DFT results

crystal & symmetry & system & lab value & functional & remark & result \\
\hline
GaN3SiSn & Cc & - & - & DFT-r2SCAN & - & E_onset (α = 10 μm⁻¹) 2.678 eV; R at 589 nm 24.40 %; index of refraction n for 589 nm light 2.952; optical extinction coefficient at a wavelength of 589 nm 0.000; index of refraction n for 193 nm light 2.240; optical extinction coefficient at a wavelength of 193 nm 1.351 \\
Al3PtTaTi & P-3m1 & P-3m1 chemical order, 25% hetero-pairs & - & PET-MAD-S 1.6 (machine-learned potential) & - & energy relative to the P63mc ordering -1.456 meV per atom \\
S7SeSn3V & P3m1 & - & - & DFT (LDA) & - & magnetic moment per atom 0.09 μ_B/atom \\
AlAuTi2 & I4/mmm & using the Hf2AuAl cell parameters & - & WC & - & magnetic moment per atom 0.36 μ_B/atom \\
Ag11Mn3 & C2/m & - & - & DFT-PBEsol & - & formation energy per atom 0.14 eV atom⁻¹ \\
Ge2SSe3 & - & sheet & - & HSE03 & doubtful: this k-mesh is coarse for a metal & CBM depth below vacuum 5.77 eV \\
vanadium monoxide (VO) & I-4m2 & - & VO (Fm-3m): volume = 8.74 Å³/atom (diffraction) & DFT-r2SCAN & doubtful & mean atomic volume 11.7 A^3/atom \\
Al2CuIS3 & Cm & under uniaxial strain of +3% in the [100] direction & - & AM05 & - & theoretical Eg^dir 1.618 eV \\
AlCoRuZr & F-43m & using the ZrRuCoGa cell parameters & - & HSEsol & - & magnetic moment per atom 0.00 μ_B/atom \\
CuGaMg2Se4 & Aem2 & - & - & DFT-r2SCAN & - & me* 0.18 m_0 \\
MnMoF6 & P63/mmc & - & - & DFT-r2SCAN & - & formation energy per atom -2.31 eV atom⁻¹ \\
As2La2MnSe2Zn & P-4m2 & - & - & DFT-HSE06 & not the ground state & theoretical band gap 0.00 eV \\
AlIr4Mn2Tl & P4/mmm & - & - & DFT-HSE06 & not the ground state & density of states within about 0.2 eV of the Fermi energy 0.419 states/eV per atom; spin polarization around the Fermi energy 36.92 %; largest local spin magnetic moment μ_spin 4.334 μ_B \\
FeIr4Ru & P2/m & - & - & PET-OMat-S (machine-learned potential) & - & Hill-averaged shear modulus GH 192.8 GPa; VRH Young's modulus 455.2 GPa; Poisson's ratio from the Hill-averaged bulk and shear moduli 0.181; longitudinal sound velocity vl (polycrystalline) 5.167 km/s; transverse elastic wave velocity in the polycrystal 3.225 km/s; θD from elastic constants 440.8 K \\
demicheleite-(Br) (bismuth sulfobromide) & - & - & volume = 26.00 Å³/atom (diffraction) & r²SCAN+D4 & - & mean atomic volume 27.7 A^3/atom \\
Au4Bi4Cu & I-42m & 6 GPa & - & vdW-DF3-opt1 & - & mean atomic volume 22.4 A^3/atom \\
In2Ga3Al3As8 & P3m1 & P3m1 order with 40% unlike pairs & - & HSE12s & doubtful: it includes the strain energy of another functional's geometry & energy measured from that of the P3m1 ordering with an unlike-pair fraction of 20% -0.011 meV per atom \\
manganese selenate (MnSeO4) & Cmcm & (001) in-plane biaxial strain of -0.75% & - & DFT-PBEsol & - & magnetic moment per atom 0.83 μ_B/atom \\
C3H9ClSn & P21/m & - & - & HSE06+BSE & - & binding energy of the first direct exciton 1.574 eV; energy of the lowest optically active exciton 4.500 eV; real part of the complex refractive index at 589 nm with excitonic effects 1.773 \\
Al2Ru & I4/mmm & under uniaxial strain of -0.5% in the [001] direction & - & revTPSS & - & mean atomic volume 13.7 A^3/atom \\
ordered Zr0.8Ti0.2O & C2/m & - & - & DFT-PBEsol & - & mean atomic volume 12.6 A^3/atom \\
Hg3S2Se2Zn & Cmm2 & under uniaxial strain of -2% in the [100] direction & - & Stillinger-Weber (force field) & - & mean atomic volume 25.1 A^3/atom \\
AuBa & Pnma & - & volume = 32.83 Å³/atom (diffraction) & SevenNet-l3i5 (machine-learned potential) & - & mean atomic volume 35.0 A^3/atom \\
Ni2Se & Cmcm & - & - & rVV10 & - & mean atomic volume 16.0 A^3/atom \\